Simulation summary

1. Sn2GeSi (R3m): DFT (PBEsol) atomic volume 28.0 Å³/atom
2. beta1-V2H: optB88-vdW atomic volume 9.6 Å³/atom
3. NiCu2Al3 (Fmm2): EAM (force field) (remark: doubtful: it relaxed to a cell whose proportions differ from the given one's by over 8%) atomic volume 14.8 Å³/atom
4. 4H-SiC (P63mc), P63mc starting geometry: PET-OMat-S (machine-learned potential) atomic volume 10.5 Å³/atom [expt.: SiC (R3m): volume = 10.34 Å³/atom (diffraction)]
5. TiIrSi2 (Pmn21): PET-MAD-S 1.6 (machine-learned potential) atomic volume 14.1 Å³/atom
6. GeSi3O8 (C2/m), -0.8% biaxial strain in the (001) plane: DFT (PBEsol) atomic volume 8.2 Å³/atom
7. Cu2GaAlO4 (P-3m1): MACE-MPA-0 (machine-learned potential) atomic volume 10.9 Å³/atom
8. rutile PtO2 (P42/mnm): DFT (PBE) atomic volume 11.4 Å³/atom